Calculated properties

Formula, Symmetry, Case, Functional, Result, expt.
NaSrSnNbO₆, P2₁, -, hybrid DFT (HSE06), calculated bandgap 5.04 eV, -
enargite-type Cu₃PS₄, -, -, hybrid DFT (HSE06), calculated bandgap 2.26 eV, -
CsSmZnTe3, Cmcm, -, hybrid DFT (HSE06), mean atomic volume 38.2 A^3/atom, "volume 36.31 Å³/atom (153 K, diffraction)"
Ti3P-type Nb3Si, P42/n, interstitial Cl, DFT (r2SCAN), Cl–host binding energy for a single guest atom -1.93 eV; relaxation volume Ω_rel of an interstitial chlorine atom 16.2 Å^3; change in total magnetic moment of the cell on adding one Cl atom 0.00 Bohr magnetons, -